GW (G₀W₀@PBE) predicts that ZnO (space group F-43m) (+4.5% biaxial strain in the (111) plane, other dimensions held) has a calculated band gap of 1.4 eV. Experimentally, unstrained ZnO (zinc blende, F-43m) has a band gap of 3.27 eV.
r2SCAN predicts that cubic TaWNbRu (space group F-43m, no. 216) has an intrinsic resistivity at 300 K of 18 μΩ cm.
SevenNet-l3i5 (machine-learned potential) gives Hf2ZrTaN4 (space group I-4m2) a VRH shear modulus G of 98.35 GPa, a Hill-averaged Young's modulus of 264.1 GPa, an elastic stiffness constant C11 of 488.9 GPa, an elastic stiffness constant C12 of 176.3 GPa, an elastic stiffness constant C13 of 169.9 GPa and an elastic stiffness constant C33 of 504.0 GPa.
PBEsol gives wurtzite AlP (space group P63mc) a calculated band gap of 1.8 eV. In the lab, AlP (phase not stated) shows a band gap of 2.5 eV (rounded value).
PBEsol predicts that defect chalcopyrite CdGa2Se4 has a crystallographic density D_x of 5.330 g/cm3, a mean NN distance of 2.453 Å, an a of 5.728 Å, a unit-cell edge length c of 10.78 Å and a ⟨d⟩ from the Ga site to its 4 NNs of 2.424 Å. In experiments on it, the density is 5.34 g/cm³ (thiogallate type (defect chalcopyrite)) and a = 5.743, c = 10.756 Å (structure refinement).
revPBE gives B2 WMo (space group Pm-3m, no. 221) an electronic DOS in a window of about ±0.2 eV centered on the Fermi energy of 0.536 states/eV per atom.
PBEsol gives zinc-blende SnC (space group F-43m, no. 216) a V/N of 16 Å3/atom.
PBEsol predicts that B1 LaP (external pressure of 2 GPa) has a V/N of 26 Å3/atom. Measurements on LaP (Fm-3m) at ambient pressure find a volume of 27.18 Å³/atom (diffraction).
PBE+D3 gives hexagonal Li3P (space group P63/mmc) a V/N of 14 Å3/atom. Experimentally, it has a volume of 14.63 Å³/atom (167 K, diffraction).
PET-OMAD-S (machine-learned potential) gives cubic Cs4IBr3 (space group Im-3m, no. 229) a compression modulus of 14 GPa.
PET-OMat-S (machine-learned potential) gives rhombohedral PtSnO2 (space group R-3m, no. 166) a compression modulus of 111 GPa.
PBEsol gives CdZn3O4 (space group Cm) a calculated band gap of 0.3 eV. In experiments on CdZn3O4 (alloy, P63mc), the band gap is 2.46 eV (film, near-band-edge luminescence).
PBEsol predicts that Al2Ir (space group P4/mmm) has an electronic DOS in a window of about ±0.4 eV centered on the Fermi energy of 0.328 states/eV per atom.
PBEsol predicts that antifluorite Na2Te has a compression modulus of 20 GPa.
PBEsol predicts that H-phase Ti2AlN (+0.5% biaxial strain parallel to (0001)) has an intrinsic resistivity at 300 K of 18 μΩ cm. In the lab, unstrained Ti2AlN (P63/mmc) shows a resistivity of 34.3 μΩ cm (300 K, residual resistivity ratio 2.8).
AM05 predicts that cubic CsAu (space group Pm-3m, no. 221) (+1.6% biaxial strain parallel to (110)) has a calculated band gap of 0.8 eV. Experiment gives unstrained CsAu (Pm-3m) a band gap of 2.5 eV.
PBEsol predicts that tetragonal CSi7 (space group P-4m2, no. 115) (remark: without LO-TO splitting) has a highest phonon wavenumber at q = 0 (without LO–TO splitting) of 568 cm-1.
PBEsol gives A15 Mo3Ga an electronic DOS in a window of about ±0.2 eV centered on the Fermi energy of 0.447 states/eV per atom.
PBEsol gives hexagonal YZn5 (space group P6/mmm, no. 191) an elastic stiffness constant C33 of 185.9 GPa, an elastic stiffness constant C44 of 67.79 GPa, an isotropic Poisson ratio (VRH) of 0.241, an isotropic aggregate V_P of 4.921 km s⁻¹, a v_t (polycrystal) of 2.874 km s⁻¹ and a θ_D from elastic constants of 374.7 K.
LDA predicts that tetragonal NiCuAl2 (space group P4/mmm, no. 123) has a V/N of 12 Å3/atom.
PBEsol gives tetragonal ScAlN2 (space group P4/mmm, no. 123) (-1.5% strain along [110], no Poisson relaxation) a m_h* (harmonic average over directions) of 0.258 m₀, an E(ε) − E(0) of 3.292 meV atom⁻¹ and a uniaxial stress (+ tensile, − compressive) of -6.998 GPa.
PBE+D3(BJ) predicts that 2H-SnS2 (space group P-3m1) has a V/N of 22 Å3/atom.
LDA gives zinc-blende BeS (space group F-43m, no. 216) (under uniaxial strain of +1.6% in the [111] direction) a m_h* (harmonic average over directions) of 0.454 m₀, an E(ε) − E(0) of 2.149 meV atom⁻¹ and a uniaxial stress (+ tensile, − compressive) of 3.143 GPa.
PBEsol+U predicts that hexagonal MgZnO2 (space group P-6m2, no. 187) (-2% biaxial strain parallel to (0001)) has a calculated smallest valence-to-conduction band gap at the same k-point of 2.851 eV. When MgZnO2 (alloy, P63mc) is measured, the band gap is 4.5 eV (film).